{"compound": "BeGeN2", "space_group": "Pca21", "method": "DD-RSH-CAM with spin-orbit coupling", "computed bandgap [eV]": 4.90, "measured": "BeGeN2 (Pmc21): band gap 4.9 eV (powder, diffuse reflectance)"}
{"compound": "TaLiO2 (0001) surface", "space_group": "#194", "method": "r2SCAN", "E_surf [J m-2]": 1.14}
{"compound": "Ga2Mo (111) surface", "space_group": "#70", "method": "r2SCAN", "work function Φ [eV]": 4.69}
{"compound": "AlZr3N", "space_group": "#63", "system": "elements: metals", "method": "r2SCAN", "lowest formation energy of an AB + BA antisite defect pair [eV]": 3.31}